Benchmark for CsCl (Pm-3m)

Debye temperature
- calculated, PET-MAD-S 1.6 (machine-learned potential): 243.7 K
- calculated, PBE+D3(BJ): 161.4 K
- calculated, DFT-LDA: 187.2 K
- lab: 174 K (CsCl structure, 0 K, calorimetric, low-temperature limit, low-temperature specific heat)
- lab: 159 K (CsCl structure, 298 K, from elastic constants)
- lab: 168 K (CsCl structure, from elastic constants, near 0 K)

Static dielectric constant
- calculated, DFT-LDA: 7.239
- calculated, DFT (PBE): 10.1
- lab: 7.2 (table mostly at 300 K)
- lab: 6.95

Shear modulus
- calculated, PET-MAD-S 1.6 (machine-learned potential): 23.62 GPa
- calculated, PBE+D3(BJ): 10.1 GPa
- calculated, DFT-LDA: 14.2 GPa
- lab: 10 GPa
- lab: 10.1 GPa (298 K, Hill average of single-crystal elastic constants, ultrasonic)
- lab: 10.03 GPa (CsCl type, 298 K, Hill average from single-crystal constants, ultrasonic pulse)

Transverse speed of sound
- calculated, PBE+D3(BJ): 1.612 km/s
- calculated, PET-MAD-S 1.6 (machine-learned potential): 2.448 km/s
- calculated, DFT-LDA: 1.781 km/s
- lab: 1.585 km/s (CsCl structure, polycrystal, derived from elastic constants and density, VRH average)

Lattice constant a
- calculated, DFT-LDA: 3.975 Å
- lab: 4.11 Å (CsCl type, 298 K)

Density
- calculated, DFT-LDA: 4.451 g/cm³
- lab: 3.988 g/cm³ (CsCl type)
- lab: 3.95 g/cm³
- lab: 3.97 g/cm³ (cubic)
- lab: 3.99 g/cm³ (CsCl type, 293 K, X-ray density)

C12
- calculated, PET-MAD-S 1.6 (machine-learned potential): 10.32 GPa
- calculated, PBE+D3(BJ): 7.02 GPa
- calculated, DFT-LDA: 15.08 GPa
- lab: 8.82 GPa (CsCl type, single crystal, 298 K)
- lab: 9.2 GPa (single crystal, 293 K, ultrasonic)
- lab: 8.89 GPa (single crystal, 300 K)
- lab: 8.8 GPa (cubic, 298 K)

Band gap
- calculated, DFT (PBEsol): 5.12 eV
- calculated, GW (G0W0 from PBE): 7.61 eV
- calculated, PBE+D3(BJ): 5.14 eV
- calculated, MS2: 5.86 eV
- calculated, HSE06@PBE: 6.53 eV
- calculated, GW (G0W0 from LDA): 7.79 eV
- calculated, DFT-LDA: 4.97 eV
- calculated, r2SCAN meta-GGA: 5.78 eV
- calculated, DFT (PBE): 5.03 eV
- calculated, PBE+D4: 5.14 eV
- calculated, AM05: 5.35 eV
- lab: 8.3 eV (CsCl type, mostly low-temperature values)
- lab: 8.2 eV
- lab: 8.1 eV
- lab: 8.4 eV (approximate, exciton absorption not clearly separated, optical absorption)

Volume
- calculated, PET-OMat-S+D3(BJ) (machine-learned potential): 35.38 Å³/atom
- calculated, PET-OMat-S (machine-learned potential): 37.27 Å³/atom
- calculated, PBE+D3(BJ): 35.95 Å³/atom
- calculated, PET-OMAD-S (machine-learned potential): 33.54 Å³/atom
- calculated, DFT (PBE): 36.99 Å³/atom
- calculated, AM05: 35.17 Å³/atom
- calculated, DFT-LDA: 31.41 Å³/atom
- calculated, r2SCAN meta-GGA: 35.48 Å³/atom
- calculated, MS2: 35.41 Å³/atom
- calculated, PET-MAD-S 1.6 (machine-learned potential): 35.46 Å³/atom
- calculated, PBE+D4: 35.74 Å³/atom
- lab: 35.04 Å³/atom (diffraction)
- lab: 34.84 Å³/atom (diffraction)

Young's modulus
- calculated, PET-MAD-S 1.6 (machine-learned potential): 54.45 GPa
- calculated, DFT-LDA: 35.79 GPa
- calculated, PBE+D3(BJ): 25.26 GPa
- lab: 25 GPa (cubic, 293 K, polycrystal average from single-crystal data)